Computed values

ZrW24Mo7 [Fm-3m], Zr at infinite dilution by r2SCAN (remark: with the Zr on W) → heat of solution of the dopant -0.04 eV, heat of solution of the dopant at saturation 0.37 eV, change of volume by one atom of the dopant 4.1 Å³, binding energy of the dopant with a vacancy 0.21 eV
AgCdGaTe3 [Cm], V_Te^0 by r2SCAN+rVV10 → change of the net moment by a vacancy 0.00 μB
Ba3(PO4)2 [R-3m] by r2SCAN for the defects, against the other code's G0W0 band edges → p-type doping limit above G0W0's valence-band top 1.69 eV, n-type doping limit below G0W0's conduction-band bottom 2.12 eV
V20Si4C7P [Cmm2] by r2SCAN → volume 11 Å³ per atom
Cu2CdSnSe3S [Cm], C_i by r2SCAN, against HSE06's band edges → defect's donor level, below the conduction-band bottom 0.13 eV, defect's deepest level, from the nearer band edge 0.13 eV
LiMg14AlO16 [Pmmm] by r2SCAN → bulk modulus 166 GPa
GaAl3As4 [P-43m], (210) surface by r2SCAN → surface energy 1.0 J/m²
ZrOTe [P4/nmm] by r2SCAN → volume 21 Å³ per atom
MnGe2O6 [P42/mnm] by r2SCAN+U → shear modulus 144 GPa, Young's modulus 363 GPa
NaYI4 [P2/c] by r2SCAN → density 4.15 g/cm³, energy above competing phases 32 meV/atom, cohesive energy 3.27 eV/atom
CdAlSbS [R3m], Cr_Cd by the study of a defect in HSE06 (with r2SCAN+rVV10's lattice and size correction) → defect's acceptor level by HSE06, above the valence-band top 0.88 eV, defect's deepest level by HSE06, from the nearer band edge 0.21 eV
LiBeAs [P4/nmm] by RPA on RPBE's orbitals, for r2SCAN+rVV10's lowest face → surface energy by the RPA 0.46 J/m²
Fe6SnSi [P4/mmm] by r2SCAN → net moment 1.9 μB per atom
BiSc3Te2 [Immm] by r2SCAN, at 300 K with vibrations → volume at 300 K with vibrations by r2SCAN 26.40 Å³ per atom
In3GaBi4 [I-42m] by r2SCAN+rVV10 → volume 36 Å³ per atom
monoclinic BaIrO3 [C2/m] by r2SCAN → density 8.94 g/cm³, energy above competing phases 11 meV/atom, cohesive energy 5.35 eV/atom, states at Fermi level 0.31 per eV per atom [measured: BaIrO3 (9R, C2/m): density 8.84 g/cm³ (crystallographic density)]
K2Ca6Si4O15 [P2/c] by r2SCAN → net moment 0.0 μB per atom
Ti6BeTe2 [P-62m] by r2SCAN → density 5.90 g/cm³, energy above competing phases -24 meV/atom, cohesive energy 4.51 eV/atom, states at Fermi level 0.51 per eV per atom
Ni3GeTe2 [P6_3/mmc] by r2SCAN+rVV10 → energy of formation -0.3 eV per atom
BiAl(BO3)2 [C2] by HSEsol → volume 14 Å³ per atom
CaAg8Al7Te16 [I-4] by HSEsol → calculated band gap 0.0 eV
CaNi3Ga2 [P6/mmm] by r2SCAN+rVV10 → bulk modulus 125 GPa
La4Ti3O12 [R-3] by r2SCAN+U → bulk modulus 164 GPa
Zr4Zn3 [P6/mmm], (10-12) surface by r2SCAN → work function 3.8 eV
Sc3As2Se [P-3m1] by r2SCAN+rVV10 → density 4.96 g/cm³, energy above competing phases 6 meV/atom, cohesive energy 5.32 eV/atom, states at Fermi level 0.27 per eV per atom
Ba3Sc4O9 [R-3m] by r2SCAN → bulk modulus 131 GPa
CdIn4As4Se [R3m] by the study of doping limits (r2SCAN, against HSE06's band edges) → n-type doping limit below the conduction-band bottom -0.70 eV, p-type doping limit above the valence-band top 0.14 eV
Ag16Sn7ReTe8S16 [Fmm2] by r2SCAN+rVV10 → energy of formation -0.2 eV per atom
AgCuAl2Te4 [I-4], (102) surface by r2SCAN → surface energy 0.4 J/m²
KTl3Se2 [C2/m], (001) surface by r2SCAN+rVV10 (remark: perhaps lowered by a distortion) → surface energy 0.2 J/m²
2H-AgAlO2 by HSE06 with spin-orbit coupling where it matters, over all directions → mean electron mass 0.54 electron masses
ThOSe [P4/nmm] by optB86b-vdW → volume 19 Å³ per atom [measured: volume 18.88 Å³/atom (100 K, diffraction)]